- hexagonal GeMoSi (P6̄2m), at p = 3 GPa: DFT-PBEsol calculated bandgap energy 0.00 eV
- rhombohedral ZnHgSeTe (R3m): PBE0 calculated bandgap energy 1.11 eV
- Mg2Ni3O8 (P63mc): DFT-PBEsol calculated bandgap energy 0.26 eV
- hexagonal tantalum phosphide (P6̄m2): DFT (LDA) calculated bandgap energy 0.00 eV [lab value: TaP (I41md): band gap 0 eV (metallic, no gap)]
- monoclinic PtZrS₄ (P2/m), -1.5% [010] uniaxial strain: DFT-PBEsol calculated bandgap energy 0.53 eV
- trigonal Zn₂MgO₃ (P3m1), P3m1-ordered, unlike-pair fraction 33%: DFT-PBE calculated bandgap energy 1.24 eV [lab value: Zn2MgO3 (alloy, P63mc): band gap 3.99 eV (film, optical transmission)]
- tetragonal InZn₂AgSe₄ (I4̄2m): HSE06@PBE calculated bandgap energy 1.42 eV
- tetragonal NbHf₄N₅ (I4/mmm): DFT (r2SCAN) calculated bandgap energy 0.00 eV
- tetragonal SbCoS₃ (P4mm): DFT-PBEsol calculated bandgap energy 0.00 eV
- trigonal B₂Al₄N₃Sb₃ (P3m1): r2SCAN+rVV10 calculated bandgap energy 0.00 eV
- HfZrS3Se (P3m1), +3.6% biaxial strain in the (0001) plane: GW (G₀W₀@PBE) calculated bandgap energy 1.53 eV
- tetragonal PbTiO3 (P4mm): GW (G₀W₀@LDA) calculated bandgap energy 3.32 eV
- hexagonal lithium nitride (P6/mmm), under biaxial strain of +1% in the (0001) plane, other dimensions fixed: DFT (r2SCAN) calculated bandgap energy 1.50 eV [lab value: unstrained Li3N (hexagonal alpha-Li3N, P6/mmm): band gap 2.18 eV (single crystal, optical measurement)]
- rhombohedral NbTaLi₂O₆ (R3), -1% [0001] uniaxial strain: HSE06@PBE calculated bandgap energy 5.48 eV
- 1T-HfSe2 (P-3m1): hybrid DFT (HSE06) calculated bandgap energy 1.01 eV [lab value: band gap 1.1 eV]
- monoclinic HfSn₂GeAs₄ (Cm): HSE06@PBE calculated bandgap energy 0.72 eV
- 3C-SiC (F-43m), +0.5% biaxial strain in the (001) plane: DFT-PBE calculated bandgap energy 1.28 eV [lab value: unstrained SiC (3C, F-43m): band gap 2.2 eV (bulk)]
- hexagonal hafnium silicate (P6̄m2), -1.5% (0001) biaxial strain: DFT-PBEsol calculated bandgap energy 4.82 eV [lab value: unstrained HfSiO4 (amorphous): band gap 6.0 eV]
- Pb5STe4 (I4/mmm), +2% biaxial strain in the (001) plane, other dimensions held: hybrid DFT (HSE06) calculated bandgap energy 0.86 eV
- monoclinic Sc₄O₃S₃ (P2/m), at p = 12 GPa: DFT-PBEsol calculated bandgap energy 0.00 eV
- wurtzite indium arsenide (P6₃mc), at p = 0.5 GPa: PBE+SOC calculated bandgap energy 0.00 eV [lab value: InAs (wurtzite, P63mc): band gap 0.44 eV (nanostructure, 300 K, polarized photocurrent spectroscopy)]
- trigonal AlB₂As₃ (P3m1), +0.8% (0001) biaxial strain: r2SCAN+rVV10 calculated bandgap energy 0.00 eV
- CsInS2 (I4/mcm): GW (G₀W₀@PBEsol) calculated bandgap energy 3.44 eV
- monoclinic In₄TeSeS₂ (Pm): revPBE calculated bandgap energy 0.51 eV
- Sn₂ZnO₃, freestanding sheet: hybrid DFT (HSE06) calculated bandgap energy 2.97 eV
- monoclinic PtSnSe₄ (P2/m): optB88-vdW calculated bandgap energy 0.00 eV
- rhombohedral ScSbSTe₂ (R3m), same cell size and shape as InSbSTe₂: hybrid DFT (HSE06) calculated bandgap energy 1.39 eV
- tungsten disulfide, freestanding sheet, uniaxial strain ε_yy = -0.75%, y in-plane and ⊥ shortest lattice vector: DFT-PBE calculated bandgap energy 0.00 eV
- tetragonal Ru₂BaSrO₆ (I4̄2m): DFT-PBE calculated bandgap energy 0.00 eV
- triclinic Ga₄Al₂P₃As₃ (P1), -2% [010] uniaxial strain: DFT-PBEsol calculated bandgap energy 1.06 eV
- GeSi3O8 (C2): HSE06@PBE calculated bandgap energy 6.74 eV
- β-quartz silica: HSE06@PBE calculated bandgap energy 7.36 eV [lab value: SiO2 (phase not stated): band gap 9.0 eV (300 K)]